First-principles data

Crystal	Symmetry	System	Functional	Remark	Result	experimental value
orthorhombic K$_{2}$LiAgBr$_{2}$Cl$_{2}$	Pmm2	-	WC	-	computed band gap 2.41 eV	-
tetragonal Ti$_{3}$Ru$_{2}$Pt	P4/mmm	-	MACE-MPA-0 (machine-learned potential)	-	lowest optical phonon at the zone centre (negative if imaginary) 71.48 cm⁻¹	-
tetragonal Ca$_{3}$AsBrCl$_{2}$	P4/mmm	-	r²SCAN	-	elastic Debye temperature 331.2 K	-
monoclinic C$_{10}$H$_{4}$N$_{4}$S$_{4}$	P2$_{1}$/c	at 6 gigapascals	HSE06+D3	-	mean electron mass 2.70 electron masses	-
NaUO4	R-3m	+3.6% biaxial strain in the (0001) plane	rVV10+SOC	-	volume 13.9 Å³ per atom	unstrained NaUO4 (R-3m): volume = 13.28 Å³/atom (diffraction)
C12H8AgN5O3	C2	-	GGA-PBEsol	-	computed band gap 1.63 eV	-
monoclinic ZrTiS$_{4}$	P2/m	(100) in-plane biaxial strain of -1.5%	r2SCAN+D3(BJ)	-	volume 20.4 Å³ per atom	-
monoclinic Ga$_{2}$SSe$_{2}$	C2/m	-	PET-MAD-S 1.6 (machine-learned potential)	without LO-TO splitting	top optical phonon 318 cm⁻¹	-
trigonal Mg$_{2}$CdZnS$_{4}$	P3m1	(0001) in-plane biaxial strain of -1.2%	r²SCAN	-	hole mass (harmonic mean over directions) 0.683 m_e; energy relative to the unstrained cell 2.487 meV/atom; mean in-plane stress, positive in tension -1.394 GPa	-
Sr4Se3	R-3m	-	rev-vdW-DF2	-	energy of formation -1.79 eV per atom	-
Ca2InSbO6	R3	-	SevenNet-0+D3(BJ) (machine-learned potential)	-	volume 13.0 Å³ per atom	-
orthorhombic TiCo$_{6}$Al$_{6}$	Immm	+2% equibiaxial strain in (001), other strain components zero	EAM (force field)	doubtful: it relaxed to a cell whose proportions differ from the given one's by over 8%	energy relative to the unstrained cell 6.492 meV/atom; mean in-plane stress, positive in tension 3.436 GPa	-
tetragonal La$_{2}$NiSnO$_{6}$	P4/mmm	-	LAK	-	net moment 0.20 μB per atom	-
orthorhombic Cs$_{3}$BiO$_{4}$	Imm2	-	MACE-MPA-0+D3(BJ) (machine-learned potential)	-	energy of formation -1.42 eV per atom	-
rocksalt magnesium monosulfide	Fm$\bar{3}$m	-	r²SCAN	-	energy of formation -1.70 eV per atom	formation enthalpy = -346 kJ/mol (298.15 K)
cubic titanium(III) phosphide	Fm$\bar{3}$m	-	rev-vdW-DF2	-	computed band gap 0.00 eV	-